{"compound": "Ti3InN4", "space_group": "Pm-3m", "system": "at the lattice parameters of Zr3InN4", "method": "GGA-PBE", "magnetization M [Bohr magnetons per atom]": 0.07}
{"compound": "FeCoNi", "space_group": "Imm2", "method": "GGA-PBEsol", "magnetization M [Bohr magnetons per atom]": 1.58, "measured": "Fe0.3333Co0.3333Ni0.3333 (alloy, Fm-3m): saturation moment per atom = 1.7 μB (5 K, SQUID magnetometry)"}
{"compound": "MnFe2", "space_group": "P-3m1", "system": "biaxially strained by +1.5% in the (0001) plane, cell otherwise fixed", "method": "GGA-PBE", "magnetization M [Bohr magnetons per atom]": 1.71}
{"compound": "In3V2As3", "space_group": "R32", "method": "LDA", "magnetization M [Bohr magnetons per atom]": 0.54}
{"compound": "Sr2SnRuO6", "space_group": "I4/m", "method": "HSE", "magnetization M [Bohr magnetons per atom]": 0.20}
{"compound": "SrZrV2O8", "space_group": "C2/m", "method": "r²SCAN", "magnetization M [Bohr magnetons per atom]": 0.00}
{"compound": "Mn6AlSnC2", "space_group": "P4/mmm", "method": "LDA (VWN)", "magnetization M [Bohr magnetons per atom]": 0.67}
{"compound": "BaFe2ZrO6", "space_group": "P4/mmm", "method": "BLYP", "magnetization M [Bohr magnetons per atom]": 0.51}
{"compound": "GdNi4P2", "space_group": "P42/mnm", "method": "PBE+U", "magnetization M [Bohr magnetons per atom]": 1.02}
{"compound": "Ti2MnFe", "space_group": "P4/mmm", "system": "(001) in-plane biaxial strain of +0.75%", "method": "LDA (VWN)", "magnetization M [Bohr magnetons per atom]": 0.08}
{"compound": "Fe4SbP", "space_group": "P4mm", "method": "PW91", "magnetization M [Bohr magnetons per atom]": 0.00}
{"compound": "Hf2Ta3CrC6", "space_group": "Cm", "method": "GGA-PBE", "magnetization M [Bohr magnetons per atom]": 0.16}